DFT results

We ran HSE06@PBE on BaZrO3 in Cmcm (on the lattice of SrZrO3) and found that its computed bandgap is 5.3 eV. Measurements on unstrained BaZrO3 (cubic perovskite, Pm-3m) find a band gap of 5.3 eV.
When LaYAlGaO6 in R3 (-1.5% biaxial strain in the (0001) plane) is calculated with PBE, the computed bandgap is 4.8 eV.
We ran PBEsol on Mo2Ru2NiSi4 in P3m1 and found that its computed bandgap is 0.0 eV.
We ran AM05 on Ba2ZrTiO6 in P4/mmm and found that its computed bandgap is 1.8 eV. Experimentally, Ba2ZrTiO6 (alloy, Pm-3m) has a band gap of 3.3 eV (diffuse reflectance).